Simulation summary

Ga4Al4NP7 in Cm, monoclinic, +2.4% shear deformation between [001] and [010] / PET-OMAD-S (machine-learned potential) / strain energy: 1.561 meV/atom / σ_shear: 1.115 GPa
SnSi4C5 in P3m1, trigonal / DFT-LDA / electron effective mass: 0.42 m_0
cubic perovskite cesium lead fluoride / WC (remark: without LO-TO splitting) / highest Γ-point phonon frequency: 205 cm-1
Co2PtPd5 in P4/mmm, tetragonal / GGA-PBEsol / ρ: 12.77 g cm⁻³ / mean nearest-neighbour distance: 2.686 Å / length of lattice vector a: 3.800 Å / lattice parameter c: 7.608 Å / average nearest-neighbor distance at the 12-coordinate Co site: 2.688 Å
PdCuSn8 in C222, +2.4% uniaxial strain along [100] / PBE+SOC / electronic DOS in a window of about ±0.2 eV centered on the Fermi energy: 0.412 states/eV per atom
Ti4ZnSnN2 in P-6m2, hexagonal, under biaxial strain of +0.5% in the (0001) plane / GGA-PBE / electronic DOS in a window of about ±0.2 eV centered on the Fermi energy: 0.559 states/eV per atom
half-Heusler TiPtGe in F-43m, cubic / GGA-PBE / average volume per atom: 17.9 A^3/atom
PbSb2Te4 in R-3m, rhombohedral / LDA (VWN) (remark: doubtful: the gap is so narrow that the bands may be crossed or inverted) / calculated E_gap: 0.13 eV
SnReS4 in P3m1 / r2SCAN+rVV10 / total magnetic moment per atom: 0.15 Bohr magnetons per atom
ZrTi3Si8 in C222, orthorhombic, under biaxial strain of +1.5% in the (001) plane / GGA-PBE / length of lattice vector a: 8.519 Å / length of lattice vector b: 8.809 Å / lattice parameter c: 4.859 Å / ρ: 4.185 g cm⁻³ / mean nearest-neighbour distance: 2.584 Å / shortest bond length from Ti to its first coordination sphere: 2.575 Å
TiPd6Ge3Si3 in P3m1, trigonal / GGA-PBE (remark: not the ground state) / total magnetic moment per atom: 0.07 Bohr magnetons per atom
BaCr2B2O7 in C2, monoclinic / PBE+U / length of lattice vector a: 8.794 Å / length of lattice vector b: 5.052 Å / lattice parameter c: 9.604 Å / lattice angle β of the conventional cell: 116.4 °
delafossite CuInO2 in R-3m / PW91 / average volume per atom: 14.4 A^3/atom [experimental value: volume = 13.60 Å³/atom (diffraction)]
NaLiSi2 in Imm2, orthorhombic / MACE-MPA-0 (machine-learned potential) (remark: doubtful: it relaxed to a cell whose proportions differ from the given one's by over 8%; without LO-TO splitting) / highest Γ-point phonon frequency: 525 cm-1
Pd2FeNiO4 in C2/m / PET-OMat-S (machine-learned potential) / lowest zone-centre optic mode frequency (negative when imaginary): 94.70 cm-1
Ti2CN in R-3m, rhombohedral / GGA-PBE / electronic DOS in a window of about ±0.2 eV centered on the Fermi energy: 0.335 states/eV per atom / average vF: 5.890 10⁵ m/s
zirconium germanate in P4/nbm, tetragonal / MACE-MPA-0+D3(BJ) (machine-learned potential) (remark: without LO-TO splitting) / highest Γ-point phonon frequency: 748 cm-1 [experimental value: ZrGeO4 (I41/a): highest zone-centre phonon = 802 cm⁻¹ (powder, Raman spectroscopy)]
wurtzite zinc telluride in P63mc, hexagonal, at 6 GPa / WC / average volume per atom: 25.6 A^3/atom [experimental value: ZnTe (P63mc) at ambient pressure: volume = 27.59 Å³/atom (diffraction)]
GaAlN2 in P3m1, trigonal / PET-OMAD-S (machine-learned potential) / average volume per atom: 10.9 A^3/atom
ZnCuRh4O8 in F-43m / GGA-PBE / electronic DOS in a window of about ±0.4 eV centered on the Fermi energy: 0.393 states/eV per atom
ScTeCl, two-dimensional structure, biaxially strained in plane by +2% / GGA-PBEsol / lowest zone-centre optic mode frequency (negative when imaginary): 123.9 cm-1
hexagonal cadmium selenide, uniaxial strain ε = +1% along [0001] / bond-order (force field) (remark: without LO-TO splitting) / highest Γ-point phonon frequency: 227 cm-1
NiBNP in P-6m2, hexagonal, lattice parameters set to FeBNP values / DFT-LDA / total magnetic moment per atom: 0.00 Bohr magnetons per atom
Al4Sb3As in Amm2, orthorhombic, under biaxial strain of +1.6% in the (001) plane / GGA-PBE / strain energy: 3.642 meV/atom / mean in-plane stress σ∥ (positive = tensile): 1.278 GPa